First-principles data

Calculations on rock-salt LiBr (Fm-3m) with PBE+D3 yield a lattice parameter a of 5.379 Å. In experiments on LiBr (Fm-3m), a = 5.5 Å (rock-salt, powder X-ray diffraction). Calculations on orthoferrite YbFeO3 (Pnma) with HSE06+D3 yield a lattice parameter a of 5.524 Å, a b-axis length of 7.516 Å and a lattice parameter c of 5.191 Å. Measurements on YbFeO3 (Pnma) find a = 5.557, b = 7.57, c = 5.233 Å (diffraction, on the paper's own axes). With vdW-DF3-opt2, we obtain for Mn3Si (Fm-3m) a lattice parameter a of 5.581 Å. Experiment gives it a = 5.722 Å (DO3). With rVV10, we obtain for Y3Ga5O12 garnet a lattice parameter a of 12.457 Å. Measurements on it find a = 12.277 Å (cubic). Calculations on trigonal Li2ZrF6 with r2SCAN+D4 yield a lattice parameter a of 4.938 Å and a lattice parameter c of 4.633 Å. When it is measured, a = 4.97, c = 4.66 Å. Calculations on tetragonal SrC2 (I4/mmm) with r2SCAN-L yield a lattice parameter a of 4.079 Å and a lattice parameter c of 6.776 Å. Experimentally, it has a = 4.11 Å. Calculations on B2 YMg with DFT-HSE06 yield a lattice parameter a of 3.815 Å. When it is measured, a = 3.76 Å (CsCl type). With r2SCAN+D4, we obtain for lacunar spinel GaMo4S8 (F-43m) a lattice parameter a of 9.749 Å. In the lab, GaMo4S8 (F-43m) shows a = 9.73 Å (single crystal, X-ray diffraction).